When Br3CaIK2 in Cm is calculated with GGA-PBEsol, the cell volume per atom is 34 Å3/atom.
When Ag4MgP2 in P42/mnm is calculated with r²SCAN, the cell volume per atom is 19 Å3/atom.
In the lab, HRb (Fm-3m) shows a volume of 27.35 Å³/atom (298 K, diffraction). We ran DFT-LDA on HRb in P63/mmc and found that its cell volume per atom is 23 Å3/atom.
When AlLaNi in C2/m is calculated with r²SCAN, the cell volume per atom is 21 Å3/atom.
As measured, unstrained Fe3Ge (P63/mmc) has a volume of 12.21 Å³/atom (diffraction). When Fe3Ge in Fm-3m (+1.2% uniaxial strain along [111]) is calculated with r2SCAN+rVV10, the cell volume per atom is 12 Å3/atom.
When ordered CaSe0.25Te0.75 in Cmmm is calculated with GGA-PBEsol, the cell volume per atom is 30 Å3/atom.
When BaN2O2Sr4 in C2/m is calculated with HSE, the cell volume per atom is 22 Å3/atom.
We ran PET-OMAD-S (machine-learned potential) on BGe in Iba2 and found that its cell volume per atom is 13 Å3/atom.
We ran AM05 on Ag2BaGaZn in I4mm and found that its cell volume per atom is 23 Å3/atom.
We ran GGA-PBEsol on AlGa3N4 in P-43m and found that its cell volume per atom is 11 Å3/atom.
In experiments on VO2 (P42/mnm), the volume is 9.77 Å³/atom (diffraction). We ran PBEsol+U on rutile VO2 in P42/mnm and found that its cell volume per atom is 10 Å3/atom.
We ran GGA-PBEsol on ordered Mg0.75Zn0.25O in Pmmm (+1.2% (001) biaxial strain) and found that its cell volume per atom is 10 Å3/atom.
We ran r²SCAN on CuS3SrY in Cmcm and found that its cell volume per atom is 22 Å3/atom.
In experiments on unstrained HfO2 (P21/c), the volume is 11.53 Å³/atom (diffraction). We ran rev-vdW-DF2 on t-HfO2 (+2.4% (100) biaxial strain) and found that its cell volume per atom is 11 Å3/atom.
We ran MS-PBEl on GeLa2Ru2Si in P4mm and found that its cell volume per atom is 22 Å3/atom.
We ran PET-OMAD-S (machine-learned potential) on LuMo5 in P4/mmm (-1% uniaxial strain along [100]) and found that its cell volume per atom is 16 Å3/atom.
We ran r2SCAN+rVV10+SOC on Ge2S3 in R-3m and found that its cell volume per atom is 19 Å3/atom.
We ran PET-MAD-S 1.6 (machine-learned potential) on CsMg2NaSb2 in P4mm and found that its cell volume per atom is 34 Å3/atom.
In the lab, AuIn2 (Fm-3m) shows a volume of 22.91 Å³/atom (diffraction). We ran HSE on AuIn2 in I4/mcm and found that its cell volume per atom is 22 Å3/atom.
We ran r²SCAN on AsBaISr in R3m (-0.8% (11-20) biaxial strain) and found that its cell volume per atom is 39 Å3/atom.
When ordered ZnS0.5Te0.5 in P-4m2 (+1.6% [001] uniaxial strain) is calculated with PET-OMAD-S+D3(BJ) (machine-learned potential), the cell volume per atom is 23 Å3/atom.
When CuTi2As3 in P-4m2 is calculated with PET-OMat-S (machine-learned potential), the cell volume per atom is 16 Å3/atom.
We ran TM on Ag2AuZn in I-4m2 and found that its cell volume per atom is 16 Å3/atom.
We ran GGA-PBEsol on Cd3GaLa4 in R-3m and found that its cell volume per atom is 28 Å3/atom.